{"compound": "RbVCl3", "space_group": "P63/mmc", "method": "GGA-PBEsol", "remark": "doubtful: the run may have ended in a false, metastable or unconverged electronic or spin state", "maximum atom-resolved spin moment [μB]": 2.141, "experimental value": "ordered moment = 2.31 μB (for V, neutron diffraction)"}
{"compound": "CrRb3Br6", "space_group": "I4/mmm, No. 139", "system": "pressure: 2 GPa", "method": "AM05", "maximum atom-resolved spin moment [μB]": 2.827}
{"compound": "MnCo2Zn7O10", "space_group": "P3m1", "method": "r²SCAN", "maximum atom-resolved spin moment [μB]": 4.420}
{"compound": "MnCdCl4", "system": "2D form, -2% in-plane uniaxial strain perpendicular to the shortest lattice vector", "method": "GGA-PBEsol", "maximum atom-resolved spin moment [μB]": 4.323, "elastic strain energy [meV/atom]": 1.850, "uniaxial membrane stress (negative in compression) [N/m]": -0.599}
{"compound": "MnReMoB2", "space_group": "Pnnm, No. 58", "method": "GGA-PBE", "maximum atom-resolved spin moment [μB]": 1.900}
{"compound": "Co3HgOF6", "space_group": "Cmc21, No. 36", "method": "r²SCAN", "maximum atom-resolved spin moment [μB]": 2.730}
{"compound": "FeNaO2", "space_group": "C2/m, No. 12", "method": "rSCAN", "maximum atom-resolved spin moment [μB]": 4.055, "experimental value": "FeNaO2 (β, Pna21): ordered moment = 4.2 μB (for Fe, 290 K)"}
{"compound": "In3Ni12Nb", "space_group": "P4/mmm, No. 123", "method": "GGA-PBE", "maximum atom-resolved spin moment [μB]": 0.260}
{"compound": "MnBi2Te4", "space_group": "R-3m", "method": "DFT-LDA", "remark": "not the ground state", "maximum atom-resolved spin moment [μB]": 4.588, "experimental value": "ordered moment = 4.04 μB (for Mn, 10 K, neutron powder diffraction)"}
{"compound": "NiMnCl4", "system": "2D form, keeping the CdNiCl4 lattice", "method": "r2SCAN+rVV10", "maximum atom-resolved spin moment [μB]": 4.449}
{"compound": "NiO", "space_group": "Fm-3m", "method": "r²SCAN", "remark": "not the ground state", "maximum atom-resolved spin moment [μB]": 1.693, "experimental value": "ordered moment = 2 μB (for Ni, bulk)"}
{"compound": "CuBa2TeO6", "space_group": "I4/m, No. 87", "system": "keeping the Sr2CuTeO6 lattice", "method": "GGA-PBE", "maximum atom-resolved spin moment [μB]": 0.750}
{"compound": "Cr2Si2O7", "space_group": "C2/m, No. 12", "method": "r²SCAN", "maximum atom-resolved spin moment [μB]": 2.880}
{"compound": "SrNi2PbO6", "space_group": "Amm2", "method": "PBE+U", "maximum atom-resolved spin moment [μB]": 1.440}
{"compound": "Ruddlesden–Popper Co2Sr3O5Cl2", "system": "(001) biaxial strain, ε_∥ = +2%, ε_⊥ = 0", "method": "GGA-PBEsol", "remark": "doubtful", "maximum atom-resolved spin moment [μB]": 1.607}
{"compound": "CrTlLi4O4", "space_group": "Fmm2, No. 42", "method": "PBE+U", "maximum atom-resolved spin moment [μB]": 2.920}